Calculated properties

crystal & space group & system & functional & remark & result & measured \\
\hline
Al2In3As5 & I-4m2 & keeping the In3Al2P5 lattice & hybrid DFT (HSE06) & - & calculated minimum direct energy gap 1.630 eV & - \\
ZnCd2SeTe2 & I-4m2 & sheared by +1.2% between the [001] and [100] axes & B1WC & doubtful: the k-mesh, or the interpolation on it, may be too coarse & calculated minimum direct energy gap 1.386 eV & - \\
ilmenite-type LiAsO3 & - & - & GW (G0W0 from r2SCAN) & - & calculated minimum direct energy gap 6.934 eV & - \\
Zn5S2SeTe2 & I-4m2 & - & hybrid DFT (HSE06) & - & calculated minimum direct energy gap 2.005 eV; hole effective mass (harmonic mean over directions) 0.343 m0 & - \\
K2HgSnSe4 & I-42m & - & DFT (LDA) & - & calculated minimum direct energy gap 1.387 eV & - \\
MgTe & P42/mnm & - & hybrid DFT (HSE06) & - & calculated minimum direct energy gap 3.250 eV & MgTe (F-43m): band gap = 3.5 eV (quoted in the Experimental column of Table 1) \\
Zn2CdS3 & P3m1 & - & GW (G0W0 from PBE) & - & calculated minimum direct energy gap 2.430 eV & - \\
Ba2LaNbO6 & C2/m & - & DFT (LDA) & - & calculated minimum direct energy gap 3.200 eV & - \\
MgLiRbSe2 & I-4m2 & - & DFT (LDA) & - & calculated minimum direct energy gap 2.635 eV & - \\
Zn2HgMgSe4 & P-4m2 & -4.5% biaxial (001) strain at constant perpendicular cell length & hybrid DFT (HSE06) & - & calculated minimum direct energy gap 1.901 eV; ΔE vs. the undeformed cell 42.38 meV/atom; average in-plane stress (σxx + σyy)/2 (tensile > 0) -6.532 GPa & - \\
Ag2SbAlTe4 & I-4 & - & hybrid DFT (HSE06) & - & calculated minimum direct energy gap 1.410 eV; hole effective mass (harmonic mean over directions) 0.463 m0 & - \\
CdK2O2 & I4/mmm & - & hybrid DFT (HSE06) & - & calculated minimum direct energy gap 3.047 eV & - \\
BiCdSbTe & R3m & keeping the CdInSbTe lattice & DFT-PBEsol & doubtful: the gap is so narrow that the bands may be crossed or inverted & calculated minimum direct energy gap 0.523 eV & - \\
CsKS2 & Imm2 & on the lattice of CsRbS2 & hybrid DFT (HSE06) & - & calculated minimum direct energy gap 2.985 eV & - \\
Mg3BN3 & P4/mmm & +3% biaxial (001) strain at constant perpendicular cell length & rMS-RPBEl & - & calculated minimum direct energy gap 0.481 eV & - \\
SnIrSe & P2_1/c & - & HSE12 & - & calculated minimum direct energy gap 1.615 eV & - \\
β′-MoO3 & P2_1/c & - & hybrid DFT (HSE06) & doubtful & calculated minimum direct energy gap 2.713 eV & MoO3 (orthorhombic alpha-MoO3, Pnma): smallest direct gap = 3.2 eV (nanostructure, diffuse reflectance spectroscopy) \\
Zn5BeTe6 & P3m1 & - & DFT-PBEsol & - & calculated minimum direct energy gap 1.453 eV & - \\
Hf2SnSiO8 & Cmmm & - & HISS+SOC & - & calculated minimum direct energy gap 4.584 eV & - \\
GeBi2Te4 & R-3m & uniaxial strain ∥ [0001]: -1.5%, transverse dimensions constant & hybrid DFT (HSE06) & - & calculated minimum direct energy gap 0.942 eV & unstrained GeBi2Te4 (R-3m): band gap = 0.2 eV (0 K) \\
Cd4MgSe5 & I-4 & keeping the MgCd4S5 lattice & hybrid DFT (HSE06) & - & calculated minimum direct energy gap 2.303 eV & - \\
SnPb4STe4 & R-3m & under biaxial strain of +1% in the (10-10) plane & hybrid DFT (HSE06) & - & calculated minimum direct energy gap 0.821 eV; ΔE vs. the undeformed cell 1.462 meV/atom; average in-plane stress (σxx + σyy)/2 (tensile > 0) 0.726 GPa & - \\
AlYN2 & P3m1 & ε_[1-100] = -3%, uniaxial & MS2 & - & calculated minimum direct energy gap 2.778 eV & - \\
NaCl-type BaTe & - & under biaxial strain of -1.5% in the (001) plane & hybrid DFT (HSE06) & - & calculated minimum direct energy gap 2.675 eV & - \\
BiSrPO6 & P312 & - & DD-RSH-CAM & - & calculated minimum direct energy gap 4.529 eV & - \\
TlYSSe & P-6m2 & - & GLLB-SC & - & calculated minimum direct energy gap 3.602 eV & - \\
Li4CuNI2 & Immm & - & DD-r2SCANH & - & calculated minimum direct energy gap 3.203 eV & - \\
6H-ZnS & P63mc & at 3 GPa & DFT (r2SCAN) & - & calculated minimum direct energy gap 2.893 eV & ZnS (6H, P63mc) at ambient pressure: band gap = 3.84 eV \\
TiRuRhAl & F-43m & - & hybrid DFT (HSE06) & - & calculated minimum direct energy gap 0.558 eV & - \\
NiBaO2 & Cmcm & sheared by +1.2% between the [001] and [010] axes & TASK & - & calculated minimum direct energy gap 0.941 eV & - \\
Mo3WSSe7 & P3m1 & external pressure of 6 GPa & evGW0@r2SCAN & - & calculated minimum direct energy gap 1.569 eV & - \\
Ga2Al2As3Bi & Fmm2 & - & hybrid DFT (HSE06) & - & calculated minimum direct energy gap 1.071 eV & - \\